HISS gives TiAgF6 in P-1 (+1.5% biaxial strain in the (001) plane, other dimensions held) a computed energy gap of 3.90 eV. GGA-PBEsol predicts that Cs2GaCl5 in I4mm has a static k value of 5.8. vdW-DF-cx gives tantalum disulfide in P-3m1 (on the lattice of TaSe2) a lowest zone-centre optic mode frequency (negative when imaginary) of 200.8 cm⁻¹. HSE predicts that Ti3Ge in Pm-3n (remark: doubtful: it includes the strain energy of another functional's geometry) has an E_form of -0.41 eV per atom. r²SCAN gives Cs4TlBr5 in I4 (+1% biaxial strain in the (001) plane) a perpendicular strain ε⊥ along the (001) normal of -0.274 %. HSE gives Mg2Cd2HgSeTe4 in Cm (-3% biaxial strain in the (010) plane, other dimensions held) a computed energy gap of 1.70 eV. PBEsol+DMFT predicts that Ti2Ge5C7 in R3m has a maximum long-time d-shell magnetic moment in the paramagnetic phase of 0.031 μB and a largest instantaneous d-electron local moment of 1.456 μB. HSE predicts that BaYNi2Si2 in P4mm (remark: doubtful: it relaxed to a cell whose proportions differ from the given one's by over 8%) has a computed energy gap of 0.00 eV. Measurements on GeO2 (rutile-type, P42/mnm) find a highest zone-centre phonon of 873 cm⁻¹ (300 K, micro-Raman spectroscopy). r2SCAN+D3(BJ) gives GeO2 in Ibam (remark: without LO-TO splitting) a highest optical phonon frequency at Γ of 1059 cm⁻¹. GGA-PBEsol gives SnB2TiS6 in R-3 (+1% biaxial strain in the (0001) plane) a volume per atom of 19.6 Å3/atom. LDA gives Ti6TeSe3 in Amm2 a density of states N(E) averaged over approximately EF ± 0.2 eV of 0.537 states/eV per atom. GGA-PBEsol predicts that Al3GaP2As2 in Pmm2 has a bulk modulus of 79 GPa.